DFT results

We ran PBEsol on Ti4BiN2S (space group P-6m2) and found that its elastic constant C33 is 239.0 GPa, its elastic constant C44 is 85.43 GPa, its Poisson's ratio (Hill average) is 0.283, its longitudinal speed of sound in a polycrystal is 6.095 km/s, its transverse speed of sound in a polycrystal is 3.355 km/s and its elastic Debye temperature is 469.0 K. When V3Sr2BaO9 (space group P-3m1, #164) is calculated with SCAN+rVV10 (remark: doubtful: the cells may be in different spin or electronic states, so their differences needn't come from the stated change), the density of states within about 0.4 eV of the Fermi level is 0.357 states/eV per atom. We ran PBEsol on Cu3PtY2La2 (space group Pmm2, #25) and found that its longitudinal speed of sound in a polycrystal is 3.569 km/s, its transverse speed of sound in a polycrystal is 1.644 km/s and its elastic Debye temperature is 195.1 K. When a slab model of the (100) surface of GaPt2Sc2 (roughly 8 angstroms thick, using the ordered phase's crystallographic axes, outermost gallium atoms replaced by aluminum) is calculated with PBEsol, the mean distance to the nearest neighbour is 2.601 Å, the height between the outermost atoms is 6.601 Å and the distance from a replaced site to the nearest atom of the rest of the film is 2.591 Å. We ran PET-MAD-S 1.6 (machine-learned potential) on Ti8C6SbAs (space group P2/m, #10) and found that its volume is 12.2 Å³/atom. When a (010)-oriented surface of IrSbP (space group P21/c, #14) (slab thickness = 12.3 Å) is calculated with PBEsol, the surface energy is 1.53 J/m2. When a (001)-oriented surface of Hägg carbide (Fe5C2) (slab thickness = 4.9 Å) is calculated with PBEsol, the magnetic moment is 1.36 μB/atom. When InFe2Hf3 (space group P4/mmm, #123) is calculated with optB86b-vdW, the density of states within about 0.2 eV of the Fermi level is 0.700 states/eV per atom. We ran HSE06 on TiLu2MgO6 (space group P21/c, #14) and found that its calculated widest gap near the Fermi level is 5.092 eV and its calculated gap between filled and empty levels is 5.092 eV. When the point defect Zr_Ti in V5Ti (space group C2/m, #12) (substituted fraction x = 1/4) is calculated with r2SCAN+D3(BJ)-ATM, the substitution energy is 0.61 eV. We ran vdW-DF on AgCd2Au7 (space group Cm, #8) (remark: doubtful: it includes the strain energy of another functional's geometry) and found that its formation energy is -0.06 eV/atom. We ran HSE06 on the neutral point defect Vac_K (site 1 of 2) in Nb2TiK3O9 (space group P-3m1, #164) (30 atoms/cell) and found that its density of states within about 0.4 eV of the Fermi level is 0.381 states/eV per atom. We ran HSEsol on a (11-20)-oriented surface of ordered Mg2PtIn0.5Al0.5 (space group P-6m2, #187) (slab thickness = 4.5 Å) and found that its calculated band gap is 0.00 eV. We ran LDA on Al3ZnSc3Ge2 (space group P31m, #157) and found that its density of states within about 0.4 eV of the Fermi level is 0.482 states/eV per atom. When ordered Sc0.25In0.5Al0.25N (space group R3m, #160) is calculated with MACE-MPA-0 (machine-learned potential) (remark: without LO-TO splitting), the highest zone-center phonon is 633 cm-1. When a (100)-oriented surface of PtRh3 (space group I4/mmm, #139) (slab thickness = 7.6 Å) is calculated with HSE06, the work function is 5.42 eV. When VTi3C2P2 (space group P3m1, #156) is calculated with r²SCAN, the volume is 12.2 Å³/atom. We ran r²SCAN on a (11-20)-oriented surface of AlCoIr2 (space group P3m1, #156) (slab thickness = 4.1 Å) (remark: doubtful) and found that its work function is 4.51 eV. We ran PBEsol on the point defect Hf_Sr (13-fold site) in In2Sr4N (space group I41/amd, #141) (substituted fraction x = 1/16) and found that its density of states within about 0.4 eV of the Fermi level is 0.382 states/eV per atom. We ran r2SCAN-L on ordered In0.5Ga0.5As0.25Sb0.75 (space group Amm2, #38) and found that its calculated gap between filled and empty levels is 0.000 eV. We ran HSE06 on MgPbSSe (space group C2/m) and found that its calculated band gap is 1.47 eV. We ran r²SCAN on vanadium incorporated on the Si sublattice in β-SiC (substituted fraction x = 1/27) and found that its lattice constant a is 4.366 Å, its mean distance from the doped site to its 4 nearest neighbours is 1.961 Å and its change in volume per atom is 0.664 %. We ran PBEsol+D3 on InAlO3 (space group C2/m, #12) (remark: doubtful: it includes the strain energy of another functional's geometry) and found that its formation energy is -2.35 eV/atom. We ran HSE06+D3(BJ) on SiP (space group P-3m1, #164) and found that its calculated widest gap near the Fermi level is 0.995 eV and its calculated gap between filled and empty levels is 0.995 eV. Experiment gives SiP (Cmc21) a band gap of 1.71 eV. We ran MS0 on a (110)-oriented surface of Pt2Hf3Sc (space group Pmc21, #26) (slab thickness = 7.9 Å) and found that its density of states within about 0.2 eV of the Fermi level is 0.886 states/eV per atom. When Zn substituting for Ag (site 1 of 3) in SrMg2Ag9 (space group C2/m) (1 in 27) is calculated with PBEsol, the substitution energy is -0.35 eV. We ran AM05 on the point defect Mo_Mg in Cu2MgSiS4 (space group Pmn21, #31) (substituted fraction x = 1/4) (remark: doubtful: it includes the strain energy of another functional's geometry) and found that its substitution energy is 4.37 eV. We ran BLYP on a (001)-oriented surface of IrAsTe (space group P213, #198) (slab thickness = 6.2 Å) (remark: doubtful: it includes the strain energy of another functional's geometry) and found that its surface energy is 0.72 J/m2. When a (100)-oriented surface of Ni4Co3Mo (space group I4/mmm, #139) (slab thickness = 3.5 Å) is calculated with HSE06 (remark: doubtful: it includes the strain energy of another functional's geometry), the surface energy is 2.01 J/m2. We ran PBEsol on the point defect Na_Ca in orthorhombic VCaO3 (space group Pnma, #62) (substituted fraction x = 1/8) (remark: doubtful) and found that its substitution energy is 2.40 eV. We ran MS1 on the neutral point defect Ba_i in GaPt6Ba2As (space group R-3m, #166) (30 atoms/cell) and found that its density of states within about 0.4 eV of the Fermi level is 0.339 states/eV per atom. We ran HSE06 on a (001)-oriented surface of Ni8Fe3 (space group C2/m, #12) (slab thickness = 8.6 Å) (remark: doubtful: the cells may be in different spin or electronic states, so their differences needn't come from the stated change) and found that its work function is 3.94 eV.